Simulation summary

## monoclinic Cr$_{3}$Se$_{4}$
r²SCAN results
atomic volume: 20.0 Å3/atom

## PbSe$_{1-x}$Po$_{x}$ (x = 0.257) in Fm-3m, randomly substituted solid solution
r2SCAN+rVV10 results
atomic volume: 30.8 Å3/atom

## CeNiSi$_{2}$ in Cmcm
r²SCAN results
atomic volume: 16.9 Å3/atom

## Zn$_{x}$Mg$_{1-x}$GeO$_{3}$ (x = 0.5) in R-3, randomly substituted solid solution
r²SCAN results
atomic volume: 9.8 Å3/atom

## Au2TeSe in Cm
r2SCAN+rVV10 results
atomic volume: 24.7 Å3/atom

## Ag3PS4 in Pmn21
r²SCAN results
atomic volume: 21.5 Å3/atom
expt.: volume 21.32 Å³/atom (diffraction)

## HgSe0.119Te0.881 in P3221, random alloy
r2SCAN+rVV10 results
atomic volume: 30.3 Å3/atom

## Cu$_{2}$Hg$_{0.5}$Mn$_{0.5}$SiS$_{4}$ in Pmn2$_{1}$, randomly substituted solid solution
r²SCAN results
atomic volume: 18.8 Å3/atom

## strontium iron molybdenum oxide in I4/m
r²SCAN results
atomic volume: 12.2 Å3/atom
expt.: Sr2FeMoO6 (I4/mmm): volume 12.28 Å³/atom (diffraction)

## (Lu$_{x}$Gd$_{1-x}$)$_{2}$O$_{3}$ (x = 0.25) in Ia-3, randomly substituted solid solution
r²SCAN results
atomic volume: 15.3 Å3/atom

## In$_{x}$Al$_{1-x}$As (x = 0.111) in F-43m, randomly substituted solid solution
r2SCAN+rVV10 results
atomic volume: 23.2 Å3/atom

## α-Sr$_{2}$Cu(BO$_{3}$)$_{2}$
r²SCAN results
atomic volume: 12.3 Å3/atom
expt.: volume 12.26 Å³/atom (diffraction)

## In$_{2}$Cr$_{3}$O$_{8}$ in C2/m
r²SCAN results
atomic volume: 11.1 Å3/atom

## LaTi$_{x}$Y$_{1-x}$O$_{3}$ (x = 0.375) in Pnma, randomly substituted solid solution
r2SCAN+U results
atomic volume: 14.3 Å3/atom

## monoclinic zirconium(IV) molybdate in C2/c
r²SCAN results
atomic volume: 13.1 Å3/atom
expt.: volume 13.00 Å³/atom (diffraction)

## Pt0.25Ni0.75Te2 in P-3m1, random alloy
r2SCAN+rVV10 results
atomic volume: 23.3 Å3/atom

## manganese ditelluride in P-3m1
r2SCAN+rVV10 results
atomic volume: 26.3 Å3/atom
expt.: MnTe2 (Pa-3): volume 27.89 Å³/atom (diffraction)

## V4O9 in Pnma
r²SCAN results
atomic volume: 11.6 Å3/atom
expt.: volume 11.76 Å³/atom (diffraction)

## Hf0.257Zr0.743S2 in P-3m1, random alloy
r2SCAN+rVV10 results
atomic volume: 22.7 Å3/atom

## Ba$_{2}$Ir$_{0.467}$Sn$_{0.533}$O$_{4}$ in I4/mmm, randomly substituted solid solution
r²SCAN results
atomic volume: 16.0 Å3/atom

## Ti4O5 in I4/m
r²SCAN results
atomic volume: 10.0 Å3/atom

## MgBi2 in Cmcm
r2SCAN+rVV10 results
atomic volume: 29.2 Å3/atom

## LaPd2Ge2 in I4/mmm
r²SCAN results
atomic volume: 19.5 Å3/atom

## LiCrBr4 in P2/m
r2SCAN+U+rVV10 results
atomic volume: 24.4 Å3/atom

## ZrZnV in Fd-3m, randomly substituted solid solution
r²SCAN results
atomic volume: 16.9 Å3/atom

## Rh2Se3 in Pbcn
r²SCAN results
atomic volume: 18.3 Å3/atom

## Al$_{x}$Ga$_{1-x}$P (x = 0.246) in F-43m, randomly substituted solid solution
r²SCAN results
atomic volume: 20.3 Å3/atom

## GeSe1.25S0.75 in I-42d, random alloy
r2SCAN+rVV10 results
atomic volume: 25.7 Å3/atom

## NaMnCl$_{5}$ in C2/c
r2SCAN+U+rVV10 results
atomic volume: 22.9 Å3/atom

## Zr$_{5}$Si$_{2.25}$Ir$_{0.75}$ in P6$_{3}$/mcm, randomly substituted solid solution
r²SCAN results
atomic volume: 19.4 Å3/atom

## Ti$_{x}$V$_{1-x}$Al$_{3}$ (x = 0.25) in I4/mmm, randomly substituted solid solution
r²SCAN results
atomic volume: 14.7 Å3/atom

## ZrIr$_{x}$Mn$_{1-x}$Ge (x = 0.75) in Pnma, randomly substituted solid solution
r²SCAN results
atomic volume: 16.8 Å3/atom